Q: What does MACE-MPA-0 (machine-learned potential) give for CuPt-ordered In₀.₅Ga₀.₅As [R3m] (+2% biaxial strain in the (0001) plane, other dimensions held)?
A: The frequency of the lowest Γ-point optical mode (negative values denote imaginary frequencies) is 52.43 cm⁻¹.

Q: What does DFT-PBE give for VPtSi [F-43m] (on the lattice of TaPtSi)?
A: The mean density of states in a window of roughly ±0.2 eV centred on E_F is 0.887 states/eV per atom, the Fermi-surface average of v_F is 1.373 10⁵ m/s, the spin polarization near the Fermi level is 99.90 % and the largest single-site spin moment (m_max) is 1.027 μB.

Task: estimate the DFT-PBEsol result for ordered In₀.₅Ga₀.₅N [P3m1] (+2.4% biaxial strain in the (0001) plane).
Answer: cell parameter a 3.435 Å, unit cell dimension c 10.84 Å, ρ 6.374 g cm⁻³, mean nearest-neighbour distance 2.024 Å, shortest Ga nearest-neighbour distance 1.932 Å and longest Ga bond length in the first coordination shell 2.059 Å

Task: estimate the DFT-PBE result for CdZn₂O₃ [P3m1].
Answer: V/N 13.8 A^3/atom

Task: estimate the DFT-r2SCAN result for ZrZn₃ [Fm3̄m].
Answer: mean density of states in a window of roughly ±0.2 eV centred on E_F 0.300 states/eV per atom and Fermi-surface average of v_F 5.765 10⁵ m/s

Q: What does DFT-PBEsol give for ordered RuGe₀.₅Si₀.₅ [P2₁] (at 1.5 GPa)?
A: The cell parameter a is 4.745 Å, the unit-cell parameter b is 4.752 Å, the unit cell dimension c is 4.759 Å, the ρ is 9.376 g cm⁻³, the mean nearest-neighbour distance is 2.409 Å and the shortest Si nearest-neighbour distance is 2.392 Å.

Q: What does DFT-PBE give for ordered GeS₀.₅Te₀.₅ [Cm]?
A: The calculated VBM–CBM gap is 0.58 eV.

Task: estimate the SevenNet-0 (machine-learned potential) result for Bi2O2Se [I4/mmm] (-0.8% biaxial strain in the (110) plane).
Answer: V/N 18.9 A^3/atom
In experiments on unstrained Bi2O2Se (I4/mmm), the volume is 18.49 Å³/atom (diffraction).

Q: What does PET-MAD-S 1.6 (machine-learned potential) give for AlN (-1% uniaxial strain along [11-20])?
A: The elastic strain energy is 1.061 meV per atom and the uniaxial normal stress (compression negative) is -3.345 GPa.

Q: What does DFT-r2SCAN give for LaAlTa₂Se₈ [C2]?
A: The heat of formation is -1.01 eV/atom.

Q: What does DFT-PBEsol give for Ba₅Bi₃ [P6₃/mcm]?
A: The heat of formation is -0.91 eV/atom.

Task: estimate the PBE+D2 result for PdS₂ [Pa3̄] (on the lattice of PdSe2).
Answer: mean density of states in a window of roughly ±0.4 eV centred on E_F 0.645 states/eV per atom

Task: estimate the SevenNet-0 (machine-learned potential) result for ScBa₂TaO₆ [P4/mmm] (P4/mmm order with 67% unlike pairs).
Answer: heat of formation -3.22 eV/atom

Q: What does PBE+D3 give for CsICl2 [R-3m] (+3% shear strain between [0001] and [1-100])?
A: The frequency of the lowest Γ-point optical mode (negative values denote imaginary frequencies) is 49.78 cm⁻¹.

Task: estimate the WC result for NiAs-type PtSn [P6₃/mmc].
Answer: V/N 20.2 A^3/atom
Experimentally, it has a volume of 19.91 Å³/atom (diffraction).

Task: estimate the DFT-r2SCAN result for Ti6GaPb [P-6m2] (+3% uniaxial strain along [11-20], other dimensions held) (remark: doubtful).
Answer: mean density of states in a window of roughly ±0.2 eV centred on E_F 0.790 states/eV per atom